formula  space group  case  functional  result  experimental value
HfSnSe4  -  freestanding sheet  DFT (LDA)  lattice constant a 3.666 Å; unit cell dimension b 6.616 Å; average nearest-neighbor distance 2.654 Å; out-of-plane distance between the outermost atoms 3.160 Å  -
ZnSn2GeO4  Cm  at 2 gigapascals  rev-vdW-DF2  lattice constant a 4.917 Å; unit cell dimension b 4.482 Å; cell parameter along the c axis 10.79 Å; crystallographic density Dx 6.247 g cm⁻³; average nearest-neighbor distance 2.021 Å; distance from tin to the closest atom in its first coordination shell 2.099 Å  -
TaTi2Si3C6  P3m1  -  DFT-PBEsol  lattice constant a 3.185 Å; cell parameter along the c axis 16.02 Å; crystallographic density Dx 5.111 g cm⁻³; average nearest-neighbor distance 1.946 Å  -
YLuSi2O7  C2  -  DFT-PBE  lattice constant a 6.844 Å; unit cell dimension b 8.955 Å; cell parameter along the c axis 4.767 Å; crystallographic density Dx 5.023 g cm⁻³; average nearest-neighbor distance 1.750 Å; conventional unit cell angle β 102.1 degrees  -
MgZnO2  R-3m  biaxially strained by -1% in the (0001) plane  DFT-PBE  lattice constant a 3.007 Å; cell parameter along the c axis 29.89 Å; crystallographic density Dx 5.179 g cm⁻³; average nearest-neighbor distance 2.127 Å; distance from zinc to the closest atom in its first coordination shell 2.152 Å; maximum distance from Zn to its first-shell neighbors 2.162 Å  -
γ-HAlO2  Cmc2_1  -  PBE+D3(BJ)  lattice constant a 2.875 Å; unit cell dimension b 11.91 Å; cell parameter along the c axis 3.721 Å; crystallographic density Dx 3.126 g cm⁻³; average nearest-neighbor distance 1.450 Å; maximum distance from O to its first-shell neighbors 1.958 Å  a = 2.876, b = 12.24, c = 3.709 Å (diffraction, on the paper's own axes); HAlO2 (diaspore, Pnma): density 3.377 g/cm³ (from unit cell)
W2MoN3  P3m1  biaxially strained by -2% in the (0001) plane  DFT-PBE  lattice constant a 2.872 Å; cell parameter along the c axis 19.45 Å; crystallographic density Dx 12.09 g cm⁻³; average nearest-neighbor distance 2.007 Å; distance from molybdenum to the closest atom in its first coordination shell 1.990 Å; maximum distance from Mo to its first-shell neighbors 2.054 Å  -
ScNb2Co5B2  Cmmm  -  DFT-PBE  lattice constant a 12.16 Å; unit cell dimension b 12.30 Å; cell parameter along the c axis 3.135 Å  -
In3GaSe2S2  P3m1  biaxially strained by -4.5% in the (0001) plane  PBE+D3(BJ)  lattice constant a 3.710 Å; cell parameter along the c axis 16.72 Å; crystallographic density Dx 5.299 g cm⁻³; average nearest-neighbor distance 2.513 Å; distance from selenium to the closest atom in its first coordination shell 2.460 Å; maximum distance from Se to its first-shell neighbors 2.596 Å  -
AgInCl4  C2/m  -  PBE+D3(BJ)  lattice constant a 11.84 Å; unit cell dimension b 3.819 Å; cell parameter along the c axis 6.815 Å; crystallographic density Dx 4.020 g cm⁻³; average nearest-neighbor distance 2.563 Å; conventional unit cell angle β 102.2 degrees  -
MnP-type PtSi  -  +3% [001] uniaxial strain  DFT-PBEsol  lattice constant a 5.549 Å; unit cell dimension b 3.562 Å; cell parameter along the c axis 6.106 Å; crystallographic density Dx 12.28 g cm⁻³; average nearest-neighbor distance 2.429 Å; distance from platinum to the closest atom in its first coordination shell 2.429 Å  PtSi (Pnma): a = 5.61, b = 3.6, c = 5.95 Å (powder, X-ray diffraction, on the paper's own axes); unstrained PtSi (orthorhombic, Pnma): density 12.4 g/cm³ (298 K)
NiAs-type CrSb  P63/mmc  no spin  DFT-PBE  lattice constant a 4.183 Å; cell parameter along the c axis 4.913 Å; crystallographic density Dx 7.752 g cm⁻³; average nearest-neighbor distance 2.583 Å  CrSb (NiAs type, P63/mmc): a = 4.127, c = 5.451 Å (298 K); CrSb (hexagonal, P63/mmc): density 7.11 g/cm³ (298 K)
Ta3MoO6  R3  +0.5% uniaxial strain along [0001]  DFT-PBEsol  lattice constant a 4.816 Å; cell parameter along the c axis 16.66 Å; crystallographic density Dx 10.94 g cm⁻³; average nearest-neighbor distance 2.090 Å; distance from molybdenum to the closest atom in its first coordination shell 2.115 Å; maximum distance from Mo to its first-shell neighbors 2.148 Å  -
Ta2Tc3Fe  P6_3/mmc  -  DFT-PBE  lattice constant a 5.072 Å; cell parameter along the c axis 8.237 Å  -
Zn2SeTe  R3m  -  DFT-r2SCAN  lattice constant a 4.171 Å; cell parameter along the c axis 20.40 Å; crystallographic density Dx 5.467 g cm⁻³; average nearest-neighbor distance 2.504 Å; distance from selenium to the closest atom in its first coordination shell 2.450 Å; maximum distance from Se to its first-shell neighbors 2.519 Å  -
CaBe2CS  P3m1  biaxially strained by +2.4% in the (0001) plane  DFT-PBE  lattice constant a 3.514 Å; cell parameter along the c axis 6.290 Å; crystallographic density Dx 2.522 g cm⁻³; average nearest-neighbor distance 2.051 Å; distance from calcium to the closest atom in its first coordination shell 2.506 Å; maximum distance from Ca to its first-shell neighbors 2.955 Å  -
InGaO3  R3c  biaxially strained by +1.5% in the (11-20) plane  DFT-PBE  lattice constant a 5.375 Å; cell parameter along the c axis 14.26 Å; crystallographic density Dx 6.585 g cm⁻³; average nearest-neighbor distance 2.002 Å; distance from oxygen to the closest atom in its first coordination shell 1.957 Å; maximum distance from O to its first-shell neighbors 2.285 Å  -
Fe2Co3Ni3  Pmmm  biaxially strained by +3% in the (001) plane  DFT-PBEsol  lattice constant a 3.579 Å; unit cell dimension b 3.615 Å; cell parameter along the c axis 6.649 Å; crystallographic density Dx 8.966 g cm⁻³; average nearest-neighbor distance 2.438 Å; distance from iron to the closest atom in its first coordination shell 2.434 Å  -
Ge2SiC3  Cm  -  DFT-PBEsol  lattice constant a 12.45 Å; unit cell dimension b 2.780 Å; cell parameter along the c axis 4.741 Å; crystallographic density Dx 4.357 g cm⁻³; average nearest-neighbor distance 1.773 Å; conventional unit cell angle β 103.4 degrees  -
Ba2TiSnO6  P4/mmm  biaxially strained by -1.5% in the (001) plane  DFT-PBE  lattice constant a 5.716 Å; cell parameter along the c axis 4.171 Å; crystallographic density Dx 6.546 g cm⁻³; average nearest-neighbor distance 2.179 Å; distance from tin to the closest atom in its first coordination shell 2.077 Å; maximum distance from Sn to its first-shell neighbors 2.086 Å  -
MgCuSn  F-43m  -  DFT-PBE  lattice constant a 6.247 Å; crystallographic density Dx 5.627 g cm⁻³; average nearest-neighbor distance 2.705 Å  a = 6.22 Å
MnMoAs2Cl2  Cm  -  rev-vdW-DF2  lattice constant a 11.66 Å; unit cell dimension b 3.295 Å; cell parameter along the c axis 6.066 Å; crystallographic density Dx 5.301 g cm⁻³; average nearest-neighbor distance 2.439 Å; conventional unit cell angle β 91.84 degrees  -
TlSbVO4  P4322  -  PBE+U  lattice constant a 6.868 Å; cell parameter along the c axis 9.706 Å  -
cubic perovskite SrFeO3  Pm-3m  -  DFT-PBEsol  lattice constant a 3.796 Å; crystallographic density Dx 5.814 g cm⁻³; average nearest-neighbor distance 2.055 Å  a = 3.868 Å (cubic perovskite, powder, synchrotron XRD), density 5.488 g/cm³ (perovskite, from unit-cell volume)
NbVW2  P2/m  +2.4% uniaxial strain along [010]  DFT-PBE  lattice constant a 2.730 Å; unit cell dimension b 4.574 Å; cell parameter along the c axis 5.211 Å; crystallographic density Dx 13.26 g cm⁻³; average nearest-neighbor distance 2.702 Å; distance from tungsten to the closest atom in its first coordination shell 2.682 Å  -
HfWCSi  R3m  -  DFT-r2SCAN  lattice constant a 3.244 Å; cell parameter along the c axis 18.74 Å; crystallographic density Dx 11.74 g cm⁻³; average nearest-neighbor distance 2.290 Å; distance from tungsten to the closest atom in its first coordination shell 2.161 Å; maximum distance from W to its first-shell neighbors 2.161 Å  -
ZrTi3Si3Ge  Pm  biaxially strained by +1.6% in the (001) plane  DFT-PBEsol  lattice constant a 5.163 Å; unit cell dimension b 3.744 Å; cell parameter along the c axis 6.546 Å; crystallographic density Dx 5.140 g cm⁻³; average nearest-neighbor distance 2.544 Å; distance from zirconium to the closest atom in its first coordination shell 2.648 Å  -
SnGe5Si2  P3m1  -1.5% uniaxial strain along [0001]  DFT-r2SCAN  lattice constant a 4.045 Å; cell parameter along the c axis 13.12 Å; crystallographic density Dx 4.807 g cm⁻³; average nearest-neighbor distance 2.433 Å; distance from tin to the closest atom in its first coordination shell 2.543 Å; maximum distance from Sn to its first-shell neighbors 2.607 Å  -
LiPdGa2  Fm-3m  -  DFT-PBEsol  lattice constant a 6.093 Å; crystallographic density Dx 7.423 g cm⁻³; average nearest-neighbor distance 2.638 Å; distance from palladium to the closest atom in its first coordination shell 2.638 Å; maximum distance from Pd to its first-shell neighbors 2.638 Å  a = 6.055 Å (diffraction)
BaNiCr3O8  R-3m  -  PBE+U  lattice constant a 5.887 Å; cell parameter along the c axis 19.15 Å  -
Ga8P5As3  Pm  +1% biaxial strain in the (100) plane  DFT-PBE  lattice constant a 6.796 Å; unit cell dimension b 3.983 Å; cell parameter along the c axis 13.12 Å; crystallographic density Dx 4.383 g cm⁻³; average nearest-neighbor distance 2.409 Å; distance from arsenic to the closest atom in its first coordination shell 2.460 Å  -
InGaS2  P6_3mc  -  r²SCAN+D3(BJ)  lattice constant a 3.712 Å; cell parameter along the c axis 15.97 Å; crystallographic density Dx 4.332 g cm⁻³; average nearest-neighbor distance 2.427 Å; distance from sulfur to the closest atom in its first coordination shell 2.368 Å; maximum distance from S to its first-shell neighbors 2.487 Å  -